DFT results

r²SCAN gives cobalt on the platinum site in Ti$_2$Pt$_2$SiGe in P$\bar{4}$m2, No. 115 (1 in 8) (remark: doubtful: the moment doesn't fit the electron count, so bands are partly filled on this k-mesh) a net spin moment of the cell of 0.756 μB and a largest spin moment on one atom of 0.102 μB.
r²SCAN gives a LuBa$_2$Cu$_3$O$_6$(101) slab in P4/mmm, No. 123 (3.6 Å film) a work function of 3.86 eV.
GGA-PBEsol gives a VCoB$_2$(100) slab in I$\bar{4}$m2, No. 119 (7.4 Å film) a work function of 4.63 eV.
r2SCAN+D3(BJ) gives Ta$_2$TiMoS$_8$ in Pmm2, No. 25 a lattice constant a of 3.272 Å, a lattice constant b of 12.18 Å and a lattice constant c of 5.730 Å.
PBE+D3(BJ) predicts that a sheet of NiTe in R$\bar{3}$m, No. 166 (3 layers) has a cleavage energy of 0.86 J/m².
r²SCAN predicts that HfTiMo$_2$Si$_4$ in C2/m, No. 12 has a lattice constant a of 12.73 Å, a lattice constant b of 4.076 Å, a lattice constant c of 4.761 Å, a density of 7.196 g/cm³, a mean distance to the nearest neighbour of 2.530 Å and a β of the conventional cell of 97.58 °.
GGA-PBEsol predicts that HfMn3Fe3Ge6 in P2 has a density of states within about 0.4 eV of the Fermi level of 0.688 states/eV per atom, a spin polarisation near the Fermi level of -25.83 % and a largest spin moment on one atom of 1.826 μB.
SevenNet-0+D3(BJ) (machine-learned potential) predicts that SrCa$_2$Ga$_3$Ge$_3$H$_3$ in R3, No. 146 has a transverse speed of sound in a polycrystal of 1.901 km/s and an elastic Debye temperature of 245.1 K.
LDA predicts that a MoP$_4$(001) slab in C2/c, No. 15 (8.2 Å film) (remark: doubtful: it includes the strain energy of another functional's geometry) has a surface energy of 1.33 J/m².
GGA-PBEsol gives an In$_3$PAsSb(100) slab in Imm2, No. 44 (11.1 Å film) an electron affinity of 4.15 eV.
r²SCAN predicts that a neutral zirconium vacancy in Hf$_3$ZrCN$_3$ in Pmm2, No. 25 (32-atom cell, from the pure elements) (remark: doubtful: it includes the strain energy of another functional's geometry) has a formation energy of 3.60 eV.
rev-vdW-DF2 predicts that Be$_2$Br$_3$Cl in Cm, No. 8 has a formation energy of -1.33 eV per atom.
When SiO2 (P3221) is measured, a = 4.9, c = 5.39 Å (α quartz, 298 K) and the density is 2.65 g/cm³ (β-quartz (low-temperature form, trigonal), 293 K). GGA-PBE gives α-quartz SiO2 in P3221 a lattice constant a of 5.023 Å, a lattice constant c of 5.511 Å, a density of 2.486 g/cm³, a mean distance to the nearest neighbour of 1.625 Å and a mean distance from Si to its 4 nearest neighbours of 1.627 Å.
optB88-vdW predicts that zirconium on the tantalum site (next to 3 C) in Ta$_4$CN in P$\bar{3}$m1, No. 164 (1 in 16) has a density of states within about 0.4 eV of the Fermi level of 0.336 states/eV per atom.
GGA-PBEsol predicts that a neutral Si vacancy (site 3 of 3) in Sn2Si3C5 in R3m (30-atom cell) (remark: doubtful: the moment doesn't fit the electron count, so bands are partly filled on this k-mesh) has a net spin moment of the cell of 0.701 μB and a largest spin moment on one atom of 0.268 μB.
GGA-PBE gives the (11-20) surface of InAlP2 in R3m (4.0 Å film) an ionization energy of 5.66 eV.
In the lab, Cu2O (cuprite, Pn-3m) shows an electron affinity of 3.2 eV. vdW-DF-C09 gives the (111) surface of Cu2O in Pn-3m (5.0 Å film) an electron affinity of 4.55 eV.
r2SCAN+D3(BJ) predicts that In$_3$GaSe$_4$ in P3m1, No. 156 has a calculated widest gap near the Fermi level of 0.765 eV and a calculated gap between filled and empty levels of 0.765 eV.
AM05 predicts that antimony on the silicon site (site 1 of 3) in NbSiC$_2$ in P3m1, No. 156 (1 in 9) has a density of states within about 0.4 eV of the Fermi level of 0.364 states/eV per atom.
MACE-MPA-0 (machine-learned potential) gives a Ni$_3$Zn$_2$Ga(110) slab in P4/mmm, No. 123 (5.9 Å film) a surface energy of 1.38 J/m².
GGA-PBEsol gives neutral interstitial hydrogen in K$_4$NaCl$_5$ in I4/m, No. 87 (30-atom cell) a largest shift of a host atom of 0.024 Å.
r2SCAN+rVV10 gives LaY7O8H8 in P4mm (remark: doubtful: it includes the strain energy of another functional's geometry) an energy of mixing from LaOH and YOH in the P4/nmm structure of 10.73 meV/atom.
LDA gives a Co$_2$GeSi(100) slab in P2$_1$, No. 4 (9.1 Å film) a calculated band gap of 0.00 eV.
Experiment gives bulk NiSi (Pnma) a band gap of 0 eV (a metal, no gap). AM05 gives a NiSi(010) slab in Pmmn, No. 59 (6.5 Å film) a calculated band gap of 0.00 eV.